DFT results

PET-MAD-S 1.6+D3(BJ) (machine-learned potential) predicts that Hg2SeTe (P-4m2) has a volume of 32 Å³ per atom. DFT-LDA predicts that CdS (P42/mnm) has a volume of 26 Å³ per atom. In the lab, CdS (F-43m) shows a volume of 24.81 Å³/atom (diffraction).